Calculations on Re substituting for Co in CsCl-type CoSi (space group Pm-3m) (1 in 16) with r2SCAN+rVV10 yield a density of states within about 0.4 eV of the Fermi level of 0.348 states/eV per atom, a spin polarisation near the Fermi level of -31.12 %, a net spin moment of the cell of 13.3 μB and a largest spin moment on one atom of 0.989 μB.

Calculations on In_Y^{×} in rhombohedral In4LaScY2 (space group R-3m, no. 166) (32-atom cell) with r2SCAN yield a density of states within about 0.4 eV of the Fermi level of 0.648 states/eV per atom.

With HSE06, we obtain for the (100) surface of In2Al3P5 (space group C2) (8.9 Å film) a computed band gap of 1.55 eV.

Calculations on As_In^{×} (site 3 of 7) in rhombohedral As4In7PSb2 (space group R3m, no. 160) (42-atom cell) with HSE06 yield a computed widest gap near the Fermi level of 0.231 eV, a computed gap between filled and empty levels of 0.231 eV, a net spin moment of the cell of 0.000 μB and a largest spin moment on one atom of 0.000 μB.

With PBEsol, we obtain for Vac_Fe^{×} in rhombohedral FeLaO6Ti2 (space group R3, no. 146) (40-atom cell) a density of states within about 0.4 eV of the Fermi level of 0.457 states/eV per atom, a spin polarisation near the Fermi level of -65.58 %, a net spin moment of the cell of 10.13 μB and a largest spin moment on one atom of 3.482 μB.

With PBEsol, we obtain for a (100) surface slab of Rh8Ru (about 8 Å thick ({110} on the underlying cubic axes), with Au for the outermost Rh) a work function of 5.26 eV.

With EAM (force field), we obtain for Fe5Co6Al (space group Immm) a lowest optical phonon at the zone centre (negative if imaginary) of 77.21 cm⁻¹.

With PBEsol, we obtain for La2IrRhB2N2 (space group P-4m2) (remark: without LO-TO splitting) a top optical phonon of 943 cm-1.

Calculations on Vac_Pt^{×} (site 2 of 4) in tetragonal Ga2Pt9Y (space group P4/mmm, no. 123) (24-atom cell, from the pure elements) with PET-OMAD-S (machine-learned potential) yield a defect formation energy of 1.13 eV.

Calculations on ZnGeN2 (space group I-42d) with MACE-MPA-0 (machine-learned potential) yield a volume of 11.8 Å³/atom. Experimentally, ZnGeN2 (Pna21) has a volume of 11.40 Å³/atom (diffraction).

With r2SCAN+D3(BJ), we obtain for rhombohedral Al6Cu7(10-11) surface (space group R-3m, no. 166) (8.3 Å film) a work function of 4.63 eV.

With HSE06, we obtain for tetragonal Mg4Pt5Ti(110) surface (space group P4/mmm, no. 123) (8.3 Å film) a computed band gap of 0.00 eV.

Calculations on a neutral Hf vacancy in HfSnS4 (space group C2/m) (36-atom cell, from the pure elements) with HSE06+D3(BJ) (remark: doubtful: it includes the strain energy of another functional's geometry) yield a defect formation energy of 7.70 eV.

Calculations on the (010) surface of Cu2ZnSiO4 (space group C2/m) (5.6 Å film) with r2SCAN yield an electron affinity of 3.60 eV.

Calculations on trigonal CsIO6Pd (space group P312, no. 149) with mTASK yield a computed band gap of 2.47 eV.

With r2SCAN, we obtain for orthorhombic GeMn2SiSr (space group Cmcm, no. 63) a net moment of 1.58 μB/atom.